DFT results

FeCo8 (space group I4/mmm), +1.6% uniaxial strain along [100], other dimensions held; DFT-PBEsol; net magnetic moment μ 1.72 μB per atom
NbCrSe5 (space group P21/m); DFT (LDA); net magnetic moment μ 0.38 μB per atom
Co4Pt6Ni2CuAu3 (space group P1); DFT-PBEsol; net magnetic moment μ 0.63 μB per atom
Co3N (space group P6322); DFT-PBEsol; net magnetic moment μ 0.62 μB per atom
CoPt3 (space group Pm-3m), (110) biaxial strain, ε_∥ = +2%, ε_⊥ = 0; DFT-r2SCAN (remark: doubtful: the run may have ended in a false, metastable or unconverged electronic or spin state); net magnetic moment μ 0.83 μB per atom; vs experimental value: unstrained Co0.25Pt0.75 (Pm-3m): saturation moment per atom 0.7 μB
Mn4NiC2As (space group P-6m2); mBEEF; net magnetic moment μ 1.23 μB per atom
Sc4CoAg3 (space group P4/mmm), uniaxial [001] strain of +1.2%; DFT-PBEsol; net magnetic moment μ 0.05 μB per atom
Fe3PtPdNi7 (space group Pmmm), strained +5.4% in shear between [010] and [001]; DFT (LDA); net magnetic moment μ 1.14 μB per atom
Ni6ZnIn (space group P-6m2), ferromagnetic configuration; optPBE-vdW; net magnetic moment μ 0.21 μB per atom
Ni2CoAl3 (space group Cmmm), on the lattice of Ru2CoAl3; DFT-PBEsol; net magnetic moment μ 0.09 μB per atom
CdCr2VO6 (space group R3); mTASK; net magnetic moment μ 0.70 μB per atom
Ti2Co (space group I4/mmm), +2.4% uniaxial strain along [110], other dimensions held; LDA (VWN); net magnetic moment μ 0.00 μB per atom